Formula; Space group; Case; Functional; Remark; Vacuum work function [eV]; experiment
Zr2N; #136; (001)-oriented surface, film thickness 8.2 Å; DFT (PBEsol); -; 3.11; -
WTaSi4; Cmmm; (100) surface, 6.9 Å film; DFT (PBEsol); -; 4.34; -
Nb2AsP; Imm2; (100) surface, 6.8 Å film; WC; -; 4.36; -
tetragonal cesium superoxide; -; (001)-oriented surface, film thickness 10.7 Å; DFT (PBEsol); -; 4.22; -
VCoSi; #62; (100)-oriented surface, film thickness 6.0 Å; DFT (PBEsol); -; 4.90; -
HfSeTe; -; substitutional As impurity at the Te site in a sheet, x_As = 25%; DFT (PBEsol); doubtful; 5.33; -
TaSi2C3; #156; (11-20)-oriented surface, film thickness 4.7 Å; DFT (PBEsol); -; 4.62; -
TiTaSi4; #11; (010)-oriented surface, film thickness 5.3 Å; DFT-LDA; -; 4.76; -
TaW2; #69; (001)-oriented surface, film thickness 20.3 Å; DFT (PBEsol); -; 4.92; -
B1 niobium monocarbide; -; (001)-oriented surface, film thickness 11.1 Å; optB88-vdW; -; 4.15; NbC (Fm-3m): work function = 4.1 eV
CoPAs2Cl2; C2; sheet, 2 layers; DFT-LDA; -; 4.86; -
Pb3SiC2; -; 2D sheet; DFT (PBE); doubtful; 4.48; -